ZrTiO4 (space group Pca21); r2SCAN meta-GGA; formation energy from the elements: -3.53 eV atom⁻¹ [experimental value: ZrTiO4 (alloy, Pbcn): formation enthalpy = -2024 kJ/mol (298.15 K, oxide-melt solution calorimetry)]
NaCd(NO2)3 (space group R3); r2SCAN meta-GGA; formation energy from the elements: -0.63 eV atom⁻¹
ZnGa2Se4 (space group P21/m); r²SCAN+rVV10; formation energy from the elements: -0.68 eV atom⁻¹
cubic FTl (space group P-43m); rev-vdW-DF2; formation energy from the elements: -1.76 eV atom⁻¹ [experimental value: FTl (Pbcm): formation enthalpy = -74 kcal/mol, or -1.6 eV/atom (298 K)]
Heusler Ru2MnSi (space group Fm-3m); r2SCAN meta-GGA; formation energy from the elements: -0.57 eV atom⁻¹
K2SeBr2Cl4 (space group I4/m); r²SCAN+rVV10; formation energy from the elements: -1.25 eV atom⁻¹
orthorhombic CHf₄N₃ (space group Cmmm); r2SCAN meta-GGA; formation energy from the elements: -1.74 eV atom⁻¹
Sr3BiBr3 (space group Pm-3m); r²SCAN+rVV10; formation energy from the elements: -1.95 eV atom⁻¹
monoclinic ordered KScSe₁.₅S₀.₅ (space group Pm); r²SCAN+rVV10; formation energy from the elements: -1.93 eV atom⁻¹
orthorhombic H₂O₃Ti (space group Ima2); r²SCAN+D4; formation energy from the elements: -2.16 eV atom⁻¹
cubic KO₃Os; r2SCAN meta-GGA; formation energy from the elements: -1.44 eV atom⁻¹
tetragonal Si₂Y₃ (space group P4/mbm); DFT (PBE); formation energy from the elements: -0.73 eV atom⁻¹
monoclinic Li₂O₃V (space group C2/m); r2SCAN meta-GGA; formation energy from the elements: -2.52 eV atom⁻¹
MgBr2 (space group Fd-3m); r²SCAN+rVV10; formation energy from the elements: -1.71 eV atom⁻¹ [experimental value: MgBr2 (CdI2 type, P-3m1): formation enthalpy = -123.7 kcal/mol (298 K)]
tetragonal Cs₂I₄Mg (space group I4/mmm); r²SCAN+rVV10; formation energy from the elements: -1.54 eV atom⁻¹
TaH (space group P4/nmm); r2SCAN meta-GGA; formation energy from the elements: -0.19 eV atom⁻¹
Sr3Zn3Sb4 (space group I-43d); r2SCAN meta-GGA; formation energy from the elements: -0.75 eV atom⁻¹
orthorhombic AsSY (space group Pnma); r²SCAN+rVV10; formation energy from the elements: -1.84 eV atom⁻¹
triclinic B₄RhRu₃Ta₂ (space group P1); DFT (PBE); formation energy from the elements: -0.52 eV atom⁻¹
rhombohedral InKO₈Se₂ (space group R-3); r2SCAN meta-GGA; formation energy from the elements: -1.21 eV atom⁻¹
orthorhombic CsPPbS₄ (space group Pnma); r²SCAN+rVV10; formation energy from the elements: -0.86 eV atom⁻¹
orthorhombic C₈K (space group Fmmm); r2SCAN meta-GGA; formation energy from the elements: -0.05 eV atom⁻¹ [experimental value: C8K (Fddd): formation enthalpy = -7.8 kcal/mol, or -0.0376 eV/atom (298 K)]
monoclinic Ba₂O₅U (space group C2/c); r2SCAN meta-GGA; formation energy from the elements: -3.37 eV atom⁻¹
tetragonal AlNbO₆PbSr (space group P4₂/mmc); r2SCAN meta-GGA; formation energy from the elements: -2.82 eV atom⁻¹